At the PET-OMat-S+D3(BJ) (machine-learned potential) level, ThCs2Cl6 (space group Fm-3m, no. 225) shows a longitudinal speed of sound in a polycrystal of 2.126 km/s, a transverse speed of sound in a polycrystal of 1.185 km/s and an elastic Debye temperature of 120.6 K.
At the SevenNet-0 (machine-learned potential) level, GaYCl6 (space group Fm-3m, no. 225) shows a longitudinal speed of sound in a polycrystal of 4.973 km/s, a transverse speed of sound in a polycrystal of 2.717 km/s and an elastic Debye temperature of 283.4 K.
According to PBEsol, TaZrMg2N4 (space group Imma, no. 74) (Imma configuration, 62% heteroatomic pairs) has a longitudinal speed of sound in a polycrystal of 7.847 km/s, a transverse speed of sound in a polycrystal of 4.778 km/s and an elastic Debye temperature of 716.3 K.
Measurements on AgSbTe2 (alloy, Fm-3m) find a longitudinal speed of sound of 2.758 km/s (97% dense, ultrasonic pulse-echo) and a transverse speed of sound of 1.629 km/s (97% dense, ultrasonic pulse-echo). At the AM05 level, L11 AgSbTe2 shows a longitudinal speed of sound in a polycrystal of 3.575 km/s, a transverse speed of sound in a polycrystal of 1.784 km/s and an elastic Debye temperature of 198.3 K.
At the PBEsol level, CdPt5Co4 (space group P4/mmm, no. 123) shows a longitudinal speed of sound in a polycrystal of 4.730 km/s, a transverse speed of sound in a polycrystal of 2.471 km/s and an elastic Debye temperature of 344.3 K.
At the PET-OMat-S+D3(BJ) (machine-learned potential) level, In2Ga2AlSb5 (space group C2) shows a longitudinal speed of sound in a polycrystal of 3.789 km/s, a transverse speed of sound in a polycrystal of 2.070 km/s and an elastic Debye temperature of 218.2 K.
At the PET-OMat-S (machine-learned potential) level, SnCo7 (space group Fm-3m, no. 225) shows a longitudinal speed of sound in a polycrystal of 5.280 km/s, a transverse speed of sound in a polycrystal of 2.819 km/s and an elastic Debye temperature of 409.9 K.
According to PET-OMat-S (machine-learned potential), SnRhTiLi (space group F-43m, no. 216) has a longitudinal speed of sound in a polycrystal of 5.318 km/s, a transverse speed of sound in a polycrystal of 2.831 km/s and an elastic Debye temperature of 376.7 K.
Experiment gives Si (Fd-3m) a longitudinal speed of sound of 9.1 km/s, a transverse speed of sound of 5.4 km/s and a Debye temperature of 636 K (calorimetric, near 0 K, from T^3 law). At the PET-OMAD-S (machine-learned potential) level, simple cubic Si shows a longitudinal speed of sound in a polycrystal of 7.171 km/s, a transverse speed of sound in a polycrystal of 3.649 km/s and an elastic Debye temperature of 485.1 K.
According to r2SCAN, Ni3CoCa2 (space group C2/m, no. 12) has a longitudinal speed of sound in a polycrystal of 5.033 km/s, a transverse speed of sound in a polycrystal of 2.609 km/s and an elastic Debye temperature of 349.6 K.
According to PET-OMAD-S (machine-learned potential), WMg6 (space group Fm-3m) has a longitudinal speed of sound in a polycrystal of 5.149 km/s, a transverse speed of sound in a polycrystal of 2.950 km/s and an elastic Debye temperature of 351.5 K.
According to PBEsol, TiKTe2 (space group R3m, no. 160) has a longitudinal speed of sound in a polycrystal of 3.487 km/s, a transverse speed of sound in a polycrystal of 2.007 km/s and an elastic Debye temperature of 216.6 K.